{"compound": "Cs2Sb", "space_group": "Pnma", "method": "r2SCAN", "cell volume per atom [Å3/atom]": 50, "experiment": "volume = 46.27 Å³/atom (diffraction)"}
{"compound": "HoPO4", "space_group": "I41/amd", "method": "BLYP", "c33 [GPa]": 346, "c44 [GPa]": 70.2, "c66 [GPa]": 20.8}
{"compound": "fcc PdH", "method": "r²SCAN+D3", "c33 [GPa]": 226, "c44 [GPa]": 67.7, "c66 [GPa]": 67.7}
{"compound": "cubic perovskite TlMnCl3", "method": "PBE0", "rigidity modulus μ of the isotropic aggregate [GPa]": 17.4, "isotropic Young's modulus [GPa]": 44.8, "ν_iso": 0.290, "c11 [GPa]": 61.3, "c12 [GPa]": 22.7, "c13 [GPa]": 22.7}